Comparing methods with experiment: volume

### C6H3ClN2O5 (P21)
| source | value | notes |
|---|---|---|
| r2SCAN+rVV10 | 11.19 Å³/atom | calculated |
| measured | 12.12 Å³/atom | 293 K, diffraction |

### Li2Lu3Ge3 (Cmcm)
| source | value | notes |
|---|---|---|
| r2SCAN | 19.6 Å³/atom | calculated |
| measured | 18.21 Å³/atom | diffraction |

### YbCu2Mo3O12 (P21/m)
| source | value | notes |
|---|---|---|
| r2SCAN+U | 13.48 Å³/atom | calculated |
| measured | 13.51 Å³/atom | diffraction |

### L12 TiRh3
| source | value | notes |
|---|---|---|
| MACE-MPA-0 (machine-learned potential) | 14.41 Å³/atom | calculated |
| PBE0 | 13.75 Å³/atom | calculated |
| PBEsol | 13.71 Å³/atom | calculated |
| SCAN | 13.78 Å³/atom | calculated |
| rev-vdW-DF2 | 14 Å³/atom | calculated |
| PBE | 14.25 Å³/atom | calculated |
| LDA | 13.43 Å³/atom | calculated |
| HSE03 | 13.78 Å³/atom | calculated |
| measured | 13.96 Å³/atom | diffraction |

### Y2P4O13 (C2221)
| source | value | notes |
|---|---|---|
| r2SCAN | 13.81 Å³/atom | calculated |
| r2SCAN+rVV10 | 13.62 Å³/atom | calculated |
| measured | 13.56 Å³/atom | diffraction |

### rock-salt ThN (Fm-3m)
| source | value | notes |
|---|---|---|
| PBE0 | 17.03 Å³/atom | calculated |
| BEEF-vdW | 17.44 Å³/atom | calculated |
| HSE06 | 17.01 Å³/atom | calculated |
| LDA | 16.57 Å³/atom | calculated |
| r2SCAN | 17.27 Å³/atom | calculated |
| HSEsol | 16.74 Å³/atom | calculated |
| B3LYP | 17.63 Å³/atom | calculated |
| PBEsol | 16.82 Å³/atom | calculated |
| measured | 17.01 Å³/atom | diffraction |
| measured | 17.07 Å³/atom | diffraction |

### Cu9S5 (R-3m)
| source | value | notes |
|---|---|---|
| PBEsol | 14.27 Å³/atom | calculated |
| r2SCAN | 14.71 Å³/atom | calculated |
| r2SCAN+rVV10 | 14.5 Å³/atom | calculated |
| measured | 15.33 Å³/atom | diffraction |

### Dy2Ru3Ge5 (P4/mnc)
| source | value | notes |
|---|---|---|
| r2SCAN | 17.18 Å³/atom | calculated |
| measured | 17.01 Å³/atom | 298 K, diffraction |

### C18H12CuS12 (P-1)
| source | value | notes |
|---|---|---|
| LDA | 11.34 Å³/atom | calculated |
| r2SCAN+rVV10 | 12.38 Å³/atom | calculated |
| HSE06+D3(BJ) | 12.22 Å³/atom | calculated |
| r2SCAN+D3(BJ) | 12.45 Å³/atom | calculated |
| rVV10 | 12.61 Å³/atom | calculated |
| measured | 12.90 Å³/atom | 293 K, diffraction |

### C6H3O4N2Cl (P21/c)
| source | value | notes |
|---|---|---|
| r2SCAN+rVV10 | 11.8 Å³/atom | calculated |
| measured | 12.34 Å³/atom | 150 K, diffraction |

### Mn2Te3O8 (C2/c)
| source | value | notes |
|---|---|---|
| r2SCAN | 15.68 Å³/atom | calculated |
| r2SCAN+rVV10 | 15.27 Å³/atom | calculated |
| PBE+U | 16.56 Å³/atom | calculated |
| HSE06 | 16.01 Å³/atom | calculated |
| r2SCANh | 15.68 Å³/atom | calculated |
| r2SCAN+U | 15.88 Å³/atom | calculated |
| measured | 15.67 Å³/atom | diffraction |

### C20H17ClN2O4 (P1)
| source | value | notes |
|---|---|---|
| r2SCAN+D3(BJ) | 9.599 Å³/atom | calculated |
| PET-OMat-S+D3(BJ) (machine-learned potential) | 9.783 Å³/atom | calculated |
| r2SCAN+rVV10 | 9.52 Å³/atom | calculated |
| HSE06+D3 | 9.813 Å³/atom | calculated |
| rVV10 | 9.659 Å³/atom | calculated |
| measured | 10.29 Å³/atom | 296 K, diffraction |